First-principles data

Compound, Symmetry, Case, Theory, Result, experiment
Ni3RuSi8, Cmmm, -, GGA-PBE, lattice constant a 7.814 Å; lattice constant b 10.96 Å; lattice constant c 3.879 Å; density 5.018 g/cm³; mean distance to the nearest neighbour 2.367 Å, -
Pt2Mo-type VNi2, Immm, -2% uniaxial strain along [100], r²SCAN, lattice constant a 2.453 Å; lattice constant b 3.587 Å; lattice constant c 7.512 Å; density 8.458 g/cm³; mean distance to the nearest neighbour 2.453 Å; shortest distance from Ni to its first shell of neighbours 2.453 Å, "VNi2 (Immm): a = 2.559, b = 3.549, c = 7.641 Å (diffraction, on the paper's own axes)"